DFT results

- TaNb4P5 (Amm2): r2SCAN atomic volume 16 Å3/atom
- trigonal Mg2SSe (P3m1, trigonal): PBE (remark: without LO-TO splitting) highest-frequency Γ mode without LO–TO splitting 365 cm^-1
- tetragonal Al6CuAg (P4/mmm, tetragonal): PET-OMAD-S (machine-learned potential) single-crystal elastic constant C44 30.04 GPa
- B2 AlCo (Pm-3m): optB86b-vdW bulk modulus B0 187 GPa [experimental value: bulk modulus = 162 GPa]
- monoclinic Al2PAs (Cm, monoclinic), at 3 GPa: PBEsol hole effective mass (harmonic mean over directions) 0.300 m0
- rhombohedral CoMoSi4 (R-3m, rhombohedral), at 10 GPa: r2SCAN atomic volume 13 Å3/atom
- monoclinic NbLaBa2O6 (C2/m, monoclinic), -0.75% biaxial strain in the (010) plane: r2SCAN energy relative to the unstrained structure 1.479 meV per atom, average in-plane stress (tensile positive) -1.773 GPa
- RuAs (Pnma): r2SCAN atomic volume 15 Å3/atom
- trigonal Zn3HgS2Se2 (P3m1, trigonal): SevenNet-0 (machine-learned potential) bulk modulus B0 56 GPa
- GeSiO4 (Cmmm), +1% biaxial strain in the (100) plane: HSE06@PBE calculated direct gap Eg,dir 4.743 eV
- monoclinic MoWO6 (P2_1/m, monoclinic): PET-MAD-S 1.6 (machine-learned potential) atomic volume 14 Å3/atom
- hexagonal Zn2Pb (P6_3/mmc, hexagonal): PBEsol (remark: doubtful) DOS within ~0.4 eV of EF 0.309 states/eV per atom
- monoclinic Fe2K2Ge2O7 (Cm, monoclinic): PBE+U lattice parameter a 5.359 Å, lattice constant b 9.225 Å, c-axis length 6.922 Å, conventional-cell β 91.00 deg
- orthorhombic Ti2ZrBaO7 (Imma, orthorhombic): SevenNet-0 (machine-learned potential) GH 68.29 GPa, Hill-averaged Young's modulus 179.2 GPa, νH 0.312, longitudinal acoustic velocity (polycrystalline average) 6.950 km s⁻¹, transverse sound velocity vt of the polycrystalline aggregate 3.631 km s⁻¹, elastic Debye temperature θD 518.2 K
- tetragonal Zn2SSe (P-4m2, tetragonal), -1.6% biaxial strain in the (001) plane: PBEsol lattice strain Δd/d0 of the (001) planes 1.885 %
- Ba2TiSnO6 (P4/mmm), +2.4% biaxial strain in the (001) plane, other dimensions held: PBEsol energy relative to the unstrained structure 16.68 meV per atom, average in-plane stress (tensile positive) 8.168 GPa